Simulation summary

zinc selenogallate in #39; GGA-PBEsol; volume per atom: 23.6 Å3/atom
HfW₂MoN₄ in #187; MS2; density of states within about 0.2 eV of the Fermi energy: 0.386 states/eV per atom
PbGe₂ in #164, on the lattice of SnGe2; GGA-PBE; calculated band-gap energy: 0.00 eV
Ge₂SbGaTe₅ in #156, at 3 GPa; rev-vdW-DF2; volume per atom: 26.6 Å3/atom
Tl₆SiGeF₁₄ in #65; HSE06@PBE; calculated min. direct gap: 4.664 eV
Hf₂WC₃ in #139; GGA-PBEsol; heat of formation: -0.63 eV atom⁻¹
AgAu2N in P4/mmm, +1% biaxial strain in the (001) plane; GGA-PBE (remark: doubtful: it includes the strain energy of another functional's geometry); ΔE vs. the undeformed cell: -7.123 meV atom⁻¹
Hg5ZnSSe5 in Pm; Stillinger-Weber (force field); volume per atom: 26.6 Å3/atom
InAlAs2 in Pmn21; GGA-PBEsol; hole eff. mass (directional harmonic avg.): 0.126 m_0
rock-salt lithium hydride, +3% uniaxial strain along [110]; PBE+D3(BJ); ΔE vs. the undeformed cell: 2.132 meV atom⁻¹; uniaxial stress σ (positive in tension): 3.041 GPa
MgCd2O3 in P-3m1, +2% biaxial strain in the (0001) plane; MACE-MPA-0 (machine-learned potential); ΔE vs. the undeformed cell: 6.517 meV atom⁻¹; average in-plane stress (σ_xx + σ_yy)/2 (tensile > 0): 4.180 GPa
TiRuO₄ in #31, -2.25% uniaxial strain along [001], other dimensions held; GGA-PBEsol; mean nearest-neighbour distance: 1.929 Å; min. O–1NN distance: 1.895 Å; longest O–neighbour distance in the first coordination sphere: 1.964 Å
InB2N2Sb in Cm; r²SCAN (remark: doubtful: it includes the strain energy of another functional's geometry); heat of formation: -0.21 eV atom⁻¹
Ba3Si6N4O9 in P3, +1.5% biaxial strain in the (0001) plane; SevenNet-l3i5 (machine-learned potential); ΔE vs. the undeformed cell: 3.961 meV atom⁻¹; average in-plane stress (σ_xx + σ_yy)/2 (tensile > 0): 2.945 GPa
MgHgO₂ in #156; GGA-PBEsol; heat of formation: -1.40 eV atom⁻¹
PtNiAs in #129; GGA-PBE; volume per atom: 14.8 Å3/atom
Pb₅STe₄ in #139, +2.25% shear strain between [001] and [100]; GFN1-xTB (tight binding); ΔE vs. the undeformed cell: 0.596 meV atom⁻¹; shear stress σ_s: 0.292 GPa
Sn₄Se₃S₅ in #8, +0.75% biaxial strain in the (001) plane; PET-MAD-S 1.6+D3(BJ) (machine-learned potential); volume per atom: 24.3 Å3/atom
rhombohedral nickel subsulphide; PET-OMat-S (machine-learned potential); heat of formation: -0.36 eV atom⁻¹ [lab value: formation enthalpy = -202.92 kJ/mol (heazlewoodite, 298.15 K)]
ScAl₃N₄ in #215; DFT-LDA; volume per atom: 11.2 Å3/atom
tungsten disulphide, atomically thin sheet, +1% biaxial strain in its plane; GGA-PBEsol; mean nearest-neighbour distance: 2.406 Å; thickness d from the bottommost to the topmost atom: 3.113 Å; min. W–1NN distance: 2.406 Å; longest W–neighbour distance in the first coordination sphere: 2.406 Å
chalcopyrite copper gallium selenide in #122, -1% uniaxial strain along [110]; GGA-PBEsol; lattice constant a: 5.542 Å; cell length c: 11.14 Å; density: 5.654 g cm⁻³; mean nearest-neighbour distance: 2.389 Å; min. Ga–1NN distance: 2.429 Å; longest Ga–neighbour distance in the first coordination sphere: 2.433 Å [lab value: unstrained CuGaSe2 (I-42d): a = 5.61 Å (298 K); unstrained CuGaSe2 (chalcopyrite, I-42d): density = 5.56 g/cm³]
Sc2GaN3 in Immm, +1.2% uniaxial strain along [100]; PET-OMat-S (machine-learned potential) (remark: without LO-TO splitting); maximum zone-center phonon frequency (no LO-TO splitting): 574 cm^-1
CdZn₃S₄ in #156; GGA-PBEsol; C33: 140.2 GPa; C44: 22.78 GPa
Mg₂AlNbS₆ in #146; GGA-PBEsol (remark: doubtful); CBM effective mass: 0.75 m_0
palladium(II) sulfide in #131; r²SCAN; compression modulus: 109 GPa
NbCo₆Ge₄Si₂ in #187; GGA-PBEsol; heat of formation: -0.43 eV atom⁻¹
Li₂TaSbO₆ in #148; r²SCAN; CBM effective mass: 0.62 m_0
BiTaO4 in I41/amd; r²SCAN; calculated min. direct gap: 3.839 eV [lab value: BiTaO4 (P-1): band gap = 3.06 eV (powder, UV-vis diffuse reflectance)]
KLiTa₂O₆ in #146; revPBE; heat of formation: -2.65 eV atom⁻¹
Ti₄N₄SO in #8, +1.5% shear strain between [100] and [010]; GGA-PBE; mean nearest-neighbour distance: 1.921 Å; min. N–1NN distance: 1.904 Å; longest N–neighbour distance in the first coordination sphere: 1.938 Å
Ti₂Fe₃Ga in #194; GGA-PBE (remark: doubtful); density of states within about 0.4 eV of the Fermi energy: 0.749 states/eV per atom; DOS spin polarization near E_F: 6.83 %; largest local magnetic moment (spin contribution): 1.609 μB